Calculated properties

Ag1 Al3 As2 Se2 [P-4m2]; SevenNet-l3i5 (machine-learned potential); bulk modulus B0: 56 GPa
Ba1 S1 Se1 [Cmcm]; vdW-DF3-opt1; volume per atom: 29 Å3/atom
N4 Sc2 Ti3 [P-3m1], cell parameters taken from Sc2Hf3N4; optB88-vdW (remark: doubtful); density of states within about 0.2 eV of the Fermi energy: 0.548 states/eV per atom
ordered GaP0.2As0.2Sb0.6 [R3m], [11-20] axis strained uniaxially by +0.5%; r2SCAN; length of lattice vector c: 51.17 angstrom; crystallographic density Dx: 5.250 g/cm³; mean nearest-neighbour (NN) spacing: 2.506 angstrom; minimum first-shell distance around Ga: 2.360 angstrom; longest Ga–neighbour distance in the first coordination sphere: 2.661 angstrom; average transverse strain: -0.140 %
layered LiNbO2, [11-20] axis strained uniaxially by -1%; r2SCAN; length of lattice vector c: 10.45 angstrom; crystallographic density Dx: 5.784 g/cm³; mean nearest-neighbour (NN) spacing: 2.107 angstrom; minimum first-shell distance around Nb: 2.129 angstrom; longest Nb–neighbour distance in the first coordination sphere: 2.140 angstrom; average transverse strain: 0.192 % [measured: unstrained LiNbO2 (P63/mmc): a = 2.9, c = 10.46 Å (experimental value quoted from earlier work)]
Na1 S2 Sc1 [R-3m], cell parameters taken from NaAlS2; r2SCAN; theoretical band-gap energy: 1.5 eV
ordered Ge0.6Sn0.4S0.6Se0.4 [R3m], at a pressure of 2 GPa; HSE06; theoretical lowest direct band-gap energy E_dir: 0.394 eV
K1 Li1 Mg1 Te2 [I-4m2]; PBEsol; elastic tensor component C13: 9.86 GPa; elastic tensor component C33: 36.76 GPa; elastic tensor component C44: 3.19 GPa; Voigt-Reuss-Hill Poisson ratio ν_VRH: 0.325
Si2 V2 W1 [P4/mbm]; MACE-MPA-0 (machine-learned potential); lowest zone-centre optic mode frequency (negative when imaginary): 81.70 cm-1
Mn2FeHf3Sb6 [P-31m]; HSE06; formation energy: -0.4 eV per atom
Cr1 Ir1 Ru5 Ti1 [Amm2], at a pressure of 16 GPa; r²SCAN+SOC; density of states within about 0.2 eV of the Fermi energy: 0.928 states/eV per atom
VGe2 [I4/mmm], +1.8% shear strain between [001] and [110]; TASK; density of states within about 0.2 eV of the Fermi energy: 0.387 states/eV per atom; average Fermi velocity: 5.460 10⁵ m/s